Calculated properties

AsAl3N2P2 in P3m1, #156 by PET-OMat-S (machine-learned potential) → volume 16.1 Å³/atom
Sn2As2Te5 in P3m1, #156, P3m1 site ordering, fraction of unlike pairs = 36% by r²SCAN+rVV10 → computed E_gap 0.00 eV
Mn4Co2PbSi in P-4m2 by PET-OMat-S (machine-learned potential) (remark: doubtful: it relaxed to a cell whose proportions differ from the given one's by over 8%) → bulk modulus B 87 GPa
InFeIr2 in P4/mmm, #123, P4/mmm site ordering, fraction of unlike pairs = 33% by DFT (r2SCAN) → magnetic moment per atom 1.02 Bohr magnetons per atom
BiSbO4 in I4_1/amd, #141 by PET-MAD-S 1.6 (machine-learned potential) → lowest zone-center optical phonon frequency (negative if imaginary) -116.0 cm-1
CaWO4 in I4_1/a, #88 by DFT (r2SCAN) (remark: doubtful) → directionally averaged hole effective mass (harmonic mean) 2.160 mₑ
Sr2SiPtO6 in I4/m, #87, same cell size and shape as Sr2TiPtO6 by N12-SX → computed E_gap 1.71 eV
NaBiS2 in I4_1/amd, #141 by DFT (LDA) → computed E_gap 0.73 eV; vs measured: NaBiS2 (alloy, Fm-3m): band gap = 1.4 eV (nanostructure, optical absorption)